Computed values

Compound  Symmetry  System  expt.  Theory  Remark  Result
InGaTe2  R3m  -  -  PBE+D3(BJ)  -  softest optical mode frequency at q = 0 (negative if unstable) 38.05 cm^-1
MgZnGa4O8  F-43m  -  -  PBEsol  -  orientationally averaged effective hole mass (harmonic average) 2.391 mₑ
MoFeB2  Pmc21  -1% biaxial strain in the (100) plane  -  SevenNet-l3i5 (machine-learned potential)  -  ΔE vs. the undeformed cell 2.509 meV atom⁻¹; average of the two in-plane principal stresses (tension taken as positive) -4.303 GPa
Ni3Cu3Sn2  R-3m  -  -  PBE  -  volume per atom 13.8 Å³ per atom
HfZr2N3  Immm  +1% biaxial strain in the (100) plane  -  optB88-vdW  -  density of electronic states g(E) within roughly 0.2 eV on either side of the Fermi level 0.326 states/eV per atom
In2SeS  -  nanosheet  -  PBE+D3(BJ)  doubtful  ionization energy 6.31 eV
MnBr2  P42/mnm  -  -  rev-vdW-DF2  not the ground state  total magnetic moment per atom 1.67 μB/atom
Ag2InGaS4  I-4  -  -  HSE06@PBE  -  calculated energy band gap 1.66 eV
Li2BiSbO6  R3  -  -  PW91  -  effective mass of electrons 0.46 mₑ
hexagonal WN  P-6m2  +3.6% uniaxial strain along [1-100]  -  PBEsol  doubtful  ΔE vs. the undeformed cell 21.40 meV atom⁻¹
ilmenite NaBiO3  R-3  -  a = 5.567, c = 15.989 Å (ilmenite, powder neutron diffraction), density 6.5 g/cm³ (given as relative density)  PBEsol  -  unit-cell edge length a 5.613 Å; cell parameter along the c axis 15.99 Å; theoretical density 6.396 g/cc; avg. NN distance rNN 2.159 Å; min. Bi–1NN distance 2.110 Å; maximum distance from Bi to its first-shell neighbors 2.160 Å
InN  P63/mmc  -  -  SevenNet-l3i5 (machine-learned potential)  -  shear modulus (VRH average) 37.24 GPa; Hill Young's modulus EH 104.3 GPa; ΔE relative to the WZ phase 367.6 meV atom⁻¹; νH 0.400
macedonite (PbTiO3)  -  +2% biaxial strain in the (110) plane  -  HSE06  -  calculated energy band gap 2.93 eV
w-BN  P63mc  -  -  LDA  -  softest optical mode frequency at q = 0 (negative if unstable) 474.8 cm^-1
La2FeAlO6  P4/mmm  -  -  r2SCAN  -  density of electronic states g(E) within roughly 0.2 eV on either side of the Fermi level 0.068 states/eV per atom; spin polarisation of the electronic states near the Fermi level -22.26 %
cubic LuH2  -  +1.5% biaxial strain in the (110) plane, other dimensions held  -  LDA  -  density of electronic states g(E) within roughly 0.2 eV on either side of the Fermi level 0.197 states/eV per atom; average Fermi velocity 7.017 10⁵ m/s; ΔE vs. the undeformed cell 3.374 meV atom⁻¹; average of the two in-plane principal stresses (tension taken as positive) 3.599 GPa
Hf2CSn MAX phase  P63/mmc  -  a = 3.3, c = 14.4 Å, density 11.8 g/cm³ (theoretical density from lattice parameters)  PBE  -  unit-cell edge length a 3.347 Å; cell parameter along the c axis 14.47 Å; theoretical density 11.54 g/cc; avg. NN distance rNN 2.485 Å
HfTiN2  P4/mmm  -  -  PBE  -  density of electronic states g(E) within roughly 0.2 eV on either side of the Fermi level 0.395 states/eV per atom; average Fermi velocity 7.619 10⁵ m/s
TaGaAs  C2  -  -  PBEsol  -  unit-cell edge length a 4.940 Å; b-axis length 8.608 Å; cell parameter along the c axis 6.757 Å; theoretical density 11.29 g/cc; avg. NN distance rNN 2.615 Å; conventional-cell β 91.53 °
GaAlO3  R3c  -  GaAlO3 (alloy, R-3c): band gap 6.45 eV (film, XPS energy-loss onset)  HSE06@PBE  -  calculated energy band gap 5.31 eV
AgAl3  I4/mmm  -  -  PBEsol  -  basal-plane ρλ 6.530 10⁻¹⁶ Ω m²; c-axis resistivity–mean free path product 7.204 10⁻¹⁶ Ω m²
Re3V3Pt2  P-6m2  -  -  PET-OMat-S (machine-learned potential)  -  shear modulus (VRH average) 56.06 GPa; Hill Young's modulus EH 156.3 GPa; elastic constant C11 305.4 GPa; elastic constant C12 207.1 GPa; elastic constant C13 195.9 GPa; elastic constant C33 419.7 GPa
Sc6Lu2CN  Fm-3m  -  -  PBE  -  density of electronic states g(E) within roughly 0.2 eV on either side of the Fermi level 1.723 states/eV per atom; shear modulus (VRH average) 27.49 GPa; Hill Young's modulus EH 73.74 GPa; elastic constant C11 108.0 GPa; elastic constant C12 62.15 GPa; elastic constant C44 31.03 GPa
Pt2InP  Pmn21  -1% uniaxial strain along [001]  -  PBEsol  -  density of electronic states g(E) within roughly 0.2 eV on either side of the Fermi level 0.320 states/eV per atom; ΔE vs. the undeformed cell 0.731 meV atom⁻¹; tension-positive uniaxial stress -1.401 GPa